Simulation summary

Within r²SCAN, InGeP (R3m) (on the lattice of NaGeP) is found to have a DOS within ~0.2 eV of EF of 0.318 states/eV per atom and a mean magnitude of the group velocity on the Fermi surface of 8.144 10⁵ m/s.

VTi2Si2C5 (P3m1, #156) was studied in r2SCAN+SOC, where its DOS within ~0.2 eV of EF equals 0.376 states/eV per atom, its largest on-site spin moment equals 0.579 Bohr magnetons and its maximum absolute local orbital moment equals 0.021 Bohr magnetons.

Experiment gives Cr3Te4 (C2/m) an ordered moment of 2.68 μB (monoclinic, single crystal, for Cr, 3 K, field-dependent magnetization M(H)). monoclinic Cr3Te4 was studied in BEEF-vdW, where its DOS within ~0.2 eV of EF equals 0.386 states/eV per atom, its spin polarisation near the Fermi level equals 53.36 % and its largest on-site spin moment equals 3.324 Bohr magnetons.

YFe2C2 (I4/mmm, #139) (on the lattice of LaFe2C2) was studied in WC, where its DOS within ~0.2 eV of EF equals 0.664 states/eV per atom.

Co4Pt5 (I4/mmm) was studied in r²SCAN, where its DOS within ~0.2 eV of EF equals 0.670 states/eV per atom, its spin polarisation near the Fermi level equals -53.00 % and its largest on-site spin moment equals 2.140 Bohr magnetons.

Within GGA-PBEsol, Ta4Mo3 (C2/m) (+1% biaxial strain in the (001) plane, other dimensions held) is found to have a DOS within ~0.2 eV of EF of 0.708 states/eV per atom, a strain energy of 5.249 meV/atom and a mean in-plane stress (negative in compression) of 5.204 GPa.

CoPt3Ni2Si3 (Imm2, #44) (+1.5% uniaxial strain along [001], other dimensions held) was studied in HSE, where its DOS within ~0.2 eV of EF equals 0.417 states/eV per atom.

Within TASK, VReSe3Te (Pm, #6) is found to have a DOS within ~0.2 eV of EF of 0.269 states/eV per atom.

TaPd7 (I4/mmm, #139) was studied in r²SCAN, where its DOS within ~0.2 eV of EF equals 0.399 states/eV per atom.

Within r2SCAN+SOC, Sc2Nb2Fe2SiGe3 (Cm, #8) (-0.75% biaxial strain in the (100) plane) is found to have a DOS within ~0.2 eV of EF of 0.639 states/eV per atom.

Within GGA-PBEsol, MnCoAl (I4mm, #107) is found to have a DOS within ~0.2 eV of EF of 0.994 states/eV per atom, a mean magnitude of the group velocity on the Fermi surface of 2.003 10⁵ m/s, a spin polarisation near the Fermi level of 39.53 %, an isotropic shear modulus μ (Hill approximation) of 87.90 GPa, a polycrystalline Young's modulus (Hill) of 222.6 GPa and a single-crystal elastic constant C11 of 241.1 GPa.

Within LAK, MgTiCdGa (Pmmm) (-1.5% biaxial strain in the (010) plane) is found to have a DOS within ~0.2 eV of EF of 0.446 states/eV per atom and a mean magnitude of the group velocity on the Fermi surface of 4.567 10⁵ m/s.

Within rev-vdW-DF2, Mn6NiBi2 (P-62m, #189) (-3% biaxial strain in the (10-10) plane, other dimensions held) is found to have a DOS within ~0.2 eV of EF of 0.610 states/eV per atom and a largest on-site spin moment of 3.515 Bohr magnetons.

Within r²SCAN, NbSn (I4/mmm, #139) is found to have a DOS within ~0.2 eV of EF of 0.660 states/eV per atom and a mean magnitude of the group velocity on the Fermi surface of 3.590 10⁵ m/s.

Within r²SCAN, Ti5WRu4 (P4/mmm, #123) is found to have a DOS within ~0.2 eV of EF of 0.432 states/eV per atom, an isotropic shear modulus μ (Hill approximation) of 106.7 GPa, a polycrystalline Young's modulus (Hill) of 275.9 GPa, a single-crystal elastic constant C11 of 402.0 GPa, a single-crystal elastic constant C12 of 141.3 GPa and a single-crystal elastic constant C13 of 128.2 GPa.

Within vdW-DF-C09, anti-CdI2-type Ta2C is found to have a DOS within ~0.2 eV of EF of 0.245 states/eV per atom.